## AlCu [Pm-3m]
PBE results
cell parameter a: 2.987 Å
crystal density: 5.642 g/cm3
mean nearest-neighbour distance: 2.587 Å
smallest first-neighbour distance of aluminum: 2.587 Å
distance from Al to its farthest first-shell neighbor: 2.587 Å
observed: AlCu (body-centered orthorhombic): density 5.13 g/cm³

## FeZnAsCl [Cm], +2.4% biaxial strain in the (001) plane
LDA results
largest atomic spin magnetic moment: 3.211 μB

## Al$_{3}$GaIn$_{2}$N$_{6}$ [#8]
PBEsol results
smallest first-neighbour distance of indium: 2.085 Å
distance from In to its farthest first-shell neighbor: 2.168 Å

## CTaW [#156], keeping the HfWC lattice
PBE results
DOS within ~0.2 eV of E$_{F}$: 0.376 states/eV per atom
average electron speed at the Fermi level: 6.334 10⁵ m/s

## Ga$_{2}$NP [#6]
PBEsol results
cell parameter a: 6.072 Å
b: 3.505 Å
unit cell dimension c: 11.59 Å
crystal density: 4.963 g/cm3
mean nearest-neighbour distance: 2.076 Å
cell angle beta (conventional cell): 90.18 degrees

## AlCuTi$_{2}$ [#65], external pressure of 6 GPa
optB88-vdW results
V/N: 15 Å³/atom

## Nb2Mo2S5Se3 [P3m1], +2.4% biaxial strain in the (0001) plane
r2SCAN+D3(BJ) results
calculated E$_{gap}$: 0.0 eV

## B1 AlN
r2SCAN results
calculated minimum direct band gap: 6.624 eV
observed: AlN (F-43m): smallest direct gap 5.93 eV (film, spectroscopic ellipsometry)